Computed values

| crystal | symmetry | case | functional | remark | cell volume per atom [Å3/atom] | lab value |
|---|---|---|---|---|---|---|
| Cd2Zn2Se3Te | C2 | ε_biax = -1% in the (001) plane | PBEsol | - | 26 | - |
| CoPtIr2Si4 | Pm | - | r2SCAN | - | 14 | - |
| PdSn4 | Ccce | - | PBEsol | - | 24 | volume 23.55 Å³/atom (diffraction) |
| AgHS | Pmc21 | - | PET-OMAD-S+D3(BJ) (machine-learned potential) | - | 16 | - |
| Mo3ZrS7Te | Pm | - | optPBE-vdW | - | 21 | - |
| Sc2MnZn | Cmmm | ↑↑ spin arrangement | WC | - | 17 | - |
| V3MnSe8 | R-3m | - | r²SCAN+rVV10 | not the ground state | 21 | - |
| beta-nickel diarsenide | - | ε_biax = +0.75% in the (001) plane | PET-OMat-S (machine-learned potential) | - | 17 | unstrained NiAs2 (Pnnm): volume 16.29 Å³/atom (diffraction) |
| hexagonal Pd2Ge | P-62m | - | r2SCAN | - | 15 | - |
| Sr3Pd7Cu2 | R-3m | at a pressure of 2.5 GPa | r²SCAN+D3(BJ) | - | 18 | - |
| SnIn4Te7 | P-3m1 | - | LDA | - | 30 | - |
| SrLaFe2O5 | P4/mmm | - | PBEsol | - | 12 | - |
| selenium (Se) | R-3m | at a pressure of 2 GPa | PBEsol+D3(BJ) | - | 22 | Se (P21/c) at ambient pressure: volume 30.28 Å³/atom (diffraction) |
| antiperovskite Sc3InN | - | - | PBEsol | - | 17 | volume 17.60 Å³/atom (diffraction) |
| Sr6TeS4Se | C2/m | at 1 GPa | PET-OMat-S (machine-learned potential) | - | 29 | - |
| HgBe4S3Se2 | Imm2 | - | PBEsol | - | 17 | - |
| MgZnSSe | Pm | ε_biax = +1.6% in the (001) plane | PET-MAD-S 1.6+D3(BJ) (machine-learned potential) | - | 23 | - |
| ZrTa2VS8 | P2/m | - | r²SCAN+D3(BJ) | - | 20 | - |
| Cs2LiVI6 | P-3m1 | +1% uniaxial strain along [0001] | r2SCAN | - | 41 | - |
| Sc2Si4O11 | P-1 | at a pressure of 6 GPa | r²SCAN+D3(BJ) | - | 13 | - |
| Zr6CN5 | C2/m | +2% [010] uniaxial strain | r2SCAN | - | 12 | - |
| SrCuSi | P63/mmc | - | HISS+SOC | - | 23 | - |
| Sr2RhMnN | P4/mmm | - | MS0 | - | 23 | - |
| Co2Pd8Ga | C2/m | - | PET-OMat-S (machine-learned potential) | - | 15 | - |